Computed values

[PBE] AgTi [Pm3̄m]: net magnetic moment μ = 0.5 μB per atom
[HSE03] MnSb2F12, sheet, +0.75% uniaxial strain in its plane, at right angles to a shortest lattice vector: net magnetic moment μ = 0.3 μB per atom
[PBE+U] Ir₂O₈RuTa [Cmm2]: density of states within about 0.4 eV of the Fermi energy = 0.419 states/eV per atom, spin polarization near EF = -4.75 %, highest spin magnetic moment among all atomic sites = 0.616 μB
[PET-OMat-S (machine-learned potential)] NbSi₆TaV [P2]: VRH shear modulus G = 126.2 GPa, Hill-averaged Young's modulus = 305.5 GPa
[PBE] delafossite CuInO2 [R-3m]: average volume per atom = 14 Å³ per atom [observed: volume 13.60 Å³/atom (diffraction)]
[PBE] SnZnO2 [R3m] (remark: without LO-TO splitting): maximum zone-center phonon frequency (no LO-TO splitting) = 478 1/cm
[AM05] MoTe₄W [C2/m], +1.5% strain along [010], no Poisson relaxation: theoretical band gap = 0.7 eV
[PBE] CrN₃Sr₃ [P6₃/m]: average volume per atom = 20 Å³ per atom
[PBE] AlO₃Sc [C2/m], using the ScGaO₃ cell parameters (remark: doubtful): hole eff. mass (directional harmonic avg.) = 2.408 m_e
[PET-MAD-S 1.6+D3(BJ) (machine-learned potential)] HgBr2 [P42/nmc], -3% biaxial strain in the (001) plane: average volume per atom = 32 Å³ per atom [observed: unstrained HgBr2 (Cmc21): volume 32.73 Å³/atom (diffraction)]
[PBE] GeSiSn₂ [Pmm2]: VRH shear modulus G = 31.03 GPa, Hill-averaged Young's modulus = 76.50 GPa
[PBE] BaSb₂ [C2/m]: density ρ = 5.682 g/cm3, average nearest-neighbor distance = 3.232 angstrom, a-axis length = 8.932 angstrom, b = 5.145 angstrom, c = 4.844 angstrom, lattice parameter β (conventional cell) = 90.24 degrees
[PBEsol] SbFeO3 [R3c] (remark: doubtful): theoretical band gap = 1.0 eV
[HSE06@PBE] GaBN2 [P-62m], at 1 GPa: theoretical direct band gap = 3.527 eV
[LDA] NiSi [Pmmn]: theoretical band gap = 0.0 eV [observed: NiSi (Pnma): band gap 0 eV (a metal, no gap)]
[PET-OMAD-S (machine-learned potential)] Lu [P63/mmc], -2.25% uniaxial strain along [0001], other dimensions held: strain-induced change in total energy = 4.298 meV/atom, σ (uniaxial, tension positive) = -2.294 GPa